First-principles data

compound; space group; case; functional; remark; cell volume per atom [A^3/atom]; experiment
orthorhombic HfPd6Al; Cmmm, #65; Cmmm atomic arrangement; PET-MAD-S 1.6 (machine-learned potential); -; 15; -
AgCuSe6; C2/m; -; r2SCAN+rVV10; -; 24; -
RhPdIn2; Fm-3m; -; r2SCAN meta-GGA; -; 17; -
monoclinic Ge13SiC2; Cm, #8; ε_[001] = -2%, uniaxial; HISS; -; 19; -
VTi5ZrN7; R3m; -; MACE-MPA-0 (machine-learned potential); -; 10; -
cubic MnGe; P2_13, #198; moments aligned in the same direction; r2SCAN meta-GGA; doubtful; 14; -
Pd2CuIn4; C2/m; at 1 GPa; r2SCAN meta-GGA; -; 20; -
cubic TaCo2; Fd-3m, #227; biaxial ε_∥ = -1.5%, (001) plane; GGA-PBEsol; -; 12; unstrained TaCo2 (Fd-3m): volume 12.59 Å³/atom (diffraction)
orthorhombic Zr3GeAs; Cmcm, #63; -; vdW-DF2; -; 23; -
tetragonal NaLaTi2O6; P4/mmm, #123; -; r2SCAN meta-GGA; -; 12; -
Pd4Ag2AlZn; P4/mmm; -; HSE06 hybrid DFT; -; 15; -
C15 NbCo2; Fd-3m, #227; ε_[001] = -1.5%, uniaxial; GGA-PBEsol; -; 12; unstrained NbCo2 (Fd-3m): volume 12.95 Å³/atom (diffraction)